Simulation summary

Calculations on a randomly mixed alloy of YVxFe1−xO3 (x = 0.25) (Pnma) with r2SCAN+U yield an average volume per atom of 11.3 Å³ per atom.
With r2SCAN+rVV10, we obtain for a random alloy of CdS0.75Te0.25 (P63mc) an average volume per atom of 27.1 Å³ per atom.
With r²SCAN, we obtain for beta-Fe2O(PO4) (I41/amd) an average volume per atom of 11.2 Å³ per atom. In the lab, Fe2O(PO4) (I41/amd) shows a volume of 11.13 Å³/atom (17 K, diffraction).
With r²SCAN, we obtain for a randomly mixed alloy of Al3.5Ni0.5C3 (R-3m) an average volume per atom of 11.3 Å³ per atom.
With r²SCAN, we obtain for tetragonal tantalum molybdenum carbide (Ta4MoC4) (I4/m) an average volume per atom of 11.9 Å³ per atom.
Calculations on a random alloy of Hf0.75Ti2.25Ni20B6 (Fm-3m) with r²SCAN yield an average volume per atom of 9.9 Å³ per atom.
Calculations on rhombohedral intermetallic BaCaCuAl (R3m) with r2SCAN+rVV10 yield an average volume per atom of 32.7 Å³ per atom.
With r²SCAN, we obtain for a randomly mixed alloy of Ti0.7Mn2.3AlC (Pm-3m) an average volume per atom of 12.9 Å³ per atom.